SCAN predicts that NiCoB [Fmmm] has a density of states within about 0.2 eV of the Fermi level of 0.524 states/eV per atom, a spin polarisation near the Fermi level of -34.97 % and a largest spin moment on one atom of 1.415 μB.
r²SCAN predicts that Fe2RuPd [Pmmm] has a density of states within about 0.2 eV of the Fermi level of 1.014 states/eV per atom, a mean Fermi velocity of 3.141 10⁵ m/s, a spin polarisation near the Fermi level of -11.12 % and a largest spin moment on one atom of 2.860 μB.
RPBE predicts that B2 RuAl [Pm-3m] has a density of states within about 0.2 eV of the Fermi level of 0.826 states/eV per atom, a mean Fermi velocity of 5.367 10⁵ m/s, a shear modulus (Hill average) of 104.2 GPa, a Young's modulus (Hill average) of 265.6 GPa, an elastic constant C11 of 306.5 GPa and an elastic constant C12 of 141.4 GPa. As measured, it has a shear modulus of 106 GPa (polycrystal, experimental column of Table 8) and a Young's modulus of 267 GPa (B2).
r²SCAN+SOC predicts that an atomically thin sheet of WNbTe₄ has a density of states within about 0.2 eV of the Fermi level of 0.586 states/eV per atom and a mean in-plane Young's modulus of the sheet of 70.69 N/m.
r²SCAN gives MoTi₃CN₃ [Amm2] a density of states within about 0.2 eV of the Fermi level of 0.320 states/eV per atom.
PBEsol predicts that Co₂Pd [Immm] has a density of states within about 0.2 eV of the Fermi level of 1.105 states/eV per atom, a mean Fermi velocity of 2.881 10⁵ m/s, a spin polarisation near the Fermi level of -76.08 % and a largest spin moment on one atom of 1.744 μB.
PBE predicts that an atomically thin sheet of SnHfSe₂Te₂ (-1% biaxial strain in its plane) has a density of states within about 0.2 eV of the Fermi level of 0.243 states/eV per atom, an energy relative to the unstrained cell of 1.861 meV/atom and a mean in-plane stress, positive in tension of -0.669 N/m.
LDA gives InB4As5 [R3m] (remark: doubtful) a density of states within about 0.2 eV of the Fermi level of 0.228 states/eV per atom.
r²SCAN gives an atomically thin sheet of SnCl₅ a density of states within about 0.2 eV of the Fermi level of 0.729 states/eV per atom.
r²SCAN+rVV10 predicts that EuFe2PAs [I4mm] (-1.6% uniaxial strain along [100]) (remark: doubtful) has a density of states within about 0.2 eV of the Fermi level of 0.838 states/eV per atom and a spin polarisation near the Fermi level of 24.72 %.
r²SCAN gives Al₂Eu [Fd3̄m] (remark: doubtful) a density of states within about 0.2 eV of the Fermi level of 1.112 states/eV per atom and a spin polarisation near the Fermi level of 62.93 %.
PW91 predicts that FeTiO₃ [Cmcm] has a density of states within about 0.2 eV of the Fermi level of 0.401 states/eV per atom, a spin polarisation near the Fermi level of -99.68 % and a largest spin moment on one atom of 3.607 μB. In the lab, FeTiO3 (ilmenite, R-3) shows an ordered moment of 4 μB (for Fe).
PBE predicts that NiPdGe [P4/nmm] (-1.5% biaxial strain in the (001) plane) has a density of states within about 0.2 eV of the Fermi level of 0.185 states/eV per atom, an energy relative to the unstrained cell of 4.774 meV/atom and a mean in-plane stress, positive in tension of -3.790 GPa.
LDA (VWN) predicts that NbHfCN [P4/mmm] has a density of states within about 0.2 eV of the Fermi level of 0.360 states/eV per atom and a mean Fermi velocity of 7.824 10⁵ m/s.
LAK predicts that NbWO₄ [Cmmm] (on the lattice of WVO4) has a density of states within about 0.2 eV of the Fermi level of 0.469 states/eV per atom.
AM05 predicts that AlInNSb [P3m1] has a density of states within about 0.2 eV of the Fermi level of 0.234 states/eV per atom.
AM05 gives Cu3Au-type Pt₃Ti a density of states within about 0.2 eV of the Fermi level of 0.381 states/eV per atom and a mean Fermi velocity of 2.709 10⁵ m/s.
PBE predicts that CuGaRbN₂ [P4̄m2] (+3% uniaxial strain along [001]) has a density of states within about 0.2 eV of the Fermi level of 0.808 states/eV per atom, an energy relative to the unstrained cell of 3.891 meV/atom and a uniaxial stress, positive in tension of 1.923 GPa.
rSCAN gives Ti2HfMoC4 [C2/m] (+2.4% uniaxial strain along [010], other dimensions held) a density of states within about 0.2 eV of the Fermi level of 0.319 states/eV per atom.
LDA+SOC gives In₂RhLi [Fm3̄m] a density of states within about 0.2 eV of the Fermi level of 0.357 states/eV per atom and a mean Fermi velocity of 9.126 10⁵ m/s.
r²SCAN+rVV10 gives Ge₂C₃ [R3m] (at 2 GPa) (remark: doubtful) a density of states within about 0.2 eV of the Fermi level of 0.150 states/eV per atom.
PBE predicts that Ru₂GeSi [P4/mmm] (-1% biaxial strain in the (110) plane) has a density of states within about 0.2 eV of the Fermi level of 0.163 states/eV per atom, an energy relative to the unstrained cell of 2.940 meV/atom and a mean in-plane stress, positive in tension of -3.647 GPa.
PBE gives PtCo2NiSi4 [Pm] a density of states within about 0.2 eV of the Fermi level of 0.271 states/eV per atom.
r²SCAN+D3(BJ) predicts that PbGeCS [P3m1] (-1.5% biaxial strain in the (0001) plane) (remark: doubtful) has a density of states within about 0.2 eV of the Fermi level of 0.072 states/eV per atom.
r²SCAN predicts that LaPt3Ga2 [P6/mmm] has a density of states within about 0.2 eV of the Fermi level of 0.325 states/eV per atom.
LDA predicts that InZr₂C MAX phase (-3% biaxial strain in the (0001) plane) has a density of states within about 0.2 eV of the Fermi level of 0.331 states/eV per atom, an energy relative to the unstrained cell of 32.94 meV/atom and a mean in-plane stress, positive in tension of -9.908 GPa.
PBEsol gives GaZn₅ [P6̄m2] (remark: doubtful: the k-mesh, or the interpolation on it, may be too coarse) a density of states within about 0.2 eV of the Fermi level of 0.272 states/eV per atom.
PBEsol gives Ti₂W₂Si₃Ge [Pm] a density of states within about 0.2 eV of the Fermi level of 0.447 states/eV per atom.
PBEsol predicts that LaB6 [Pm-3m] has a density of states within about 0.2 eV of the Fermi level of 0.127 states/eV per atom, a shear modulus (Hill average) of 132.0 GPa, a Young's modulus (Hill average) of 318.5 GPa, an elastic constant C11 of 489.9 GPa, an elastic constant C12 of 26.25 GPa and an elastic constant C44 of 88.88 GPa. Measurements on LaB6 (Pm-3m) find a Young's modulus of 478 GPa (CaB6 type), a C11 of 474 GPa (single crystal, 200 K, ultrasonic), a C12 of 18 GPa (single crystal, 200 K, ultrasonic) and a C44 of 84 GPa (single crystal, 200 K, ultrasonic).
RPBE gives MgCuO₂ [P6̄m2] a density of states within about 0.2 eV of the Fermi level of 0.484 states/eV per atom and a mean Fermi velocity of 2.819 10⁵ m/s.
vdW-DF-cx gives TaNb3C2N2 [I4/mmm] (-0.5% biaxial strain in the (001) plane) a density of states within about 0.2 eV of the Fermi level of 0.416 states/eV per atom.
PBE predicts that NbTa₄N₅ [Amm2] (-3% biaxial strain in the (001) plane) has a density of states within about 0.2 eV of the Fermi level of 0.056 states/eV per atom, an energy relative to the unstrained cell of 50.92 meV/atom and a mean in-plane stress, positive in tension of -25.90 GPa.